According to PBEsol, ZnS2 (space group Pa-3) (remark: without LO-TO splitting) has a highest-frequency Γ mode without LO–TO splitting of 480 cm-1. According to MACE-MPA-0 (machine-learned potential), rhombohedral Sn$_2$ZrAg$_2$Sr (space group R3m) (remark: without LO-TO splitting) has a highest-frequency Γ mode without LO–TO splitting of 160 cm-1. In experiments on unstrained ZrO2 (tetragonal, P42/nmc), the highest zone-centre phonon is 648 cm⁻¹ (powder, Raman spectroscopy). According to PET-OMat-S (machine-learned potential), t-zirconium dioxide (+3% strain along [001], no Poisson relaxation) (remark: without LO-TO splitting) has a highest-frequency Γ mode without LO–TO splitting of 614 cm-1. At the PBEsol level, tetragonal AlGaN$_2$ (space group P4/mmm) (remark: without LO-TO splitting) shows a highest-frequency Γ mode without LO–TO splitting of 641 cm-1. As measured, Cs2SiF6 (Fm-3m) at ambient pressure has a highest zone-centre phonon of 723 cm⁻¹ (powder, infrared absorption in Nujol mull). According to CHGNet 0.3.0 (machine-learned potential), cubic cesium fluorosilicate (space group Fm$\bar{3}$m) (external pressure of 5 GPa) (remark: without LO-TO splitting) has a highest-frequency Γ mode without LO–TO splitting of 656 cm-1. At the PBE level, TiSi (space group Cmmm) (+1% biaxial strain in the (010) plane) (remark: without LO-TO splitting) shows a highest-frequency Γ mode without LO–TO splitting of 343 cm-1. When AgBr (Fm-3m) is measured, the highest zone-centre phonon is 85 cm⁻¹ (25 K, far-infrared reflection). According to PET-MAD-S 1.6 (machine-learned potential), B3 silver bromide (remark: without LO-TO splitting) has a highest-frequency Γ mode without LO–TO splitting of 106 cm-1. According to PET-OMat-S (machine-learned potential), monoclinic InB$_2$N$_2$P (space group Cm) (remark: without LO-TO splitting) has a highest-frequency Γ mode without LO–TO splitting of 1442 cm-1. According to LDA, orthorhombic Hf$_2$SrCaO$_6$ (space group Amm2) (remark: without LO-TO splitting) has a highest-frequency Γ mode without LO–TO splitting of 839 cm-1. At the SevenNet-l3i5 (machine-learned potential) level, orthorhombic NbZrHf$_2$O$_8$ (space group Amm2) (remark: without LO-TO splitting) shows a highest-frequency Γ mode without LO–TO splitting of 661 cm-1. According to PET-OMat-S (machine-learned potential), AgCuNiSn (space group Pmm2) (remark: doubtful: it relaxed to a cell whose proportions differ from the given one's by over 8%; without LO-TO splitting) has a highest-frequency Γ mode without LO–TO splitting of 213 cm-1. At the SevenNet-l3i5 (machine-learned potential) level, hexagonal NiPtCo$_2$P$_2$ (space group P$\bar{6}$2m) (remark: without LO-TO splitting) shows a highest-frequency Γ mode without LO–TO splitting of 470 cm-1.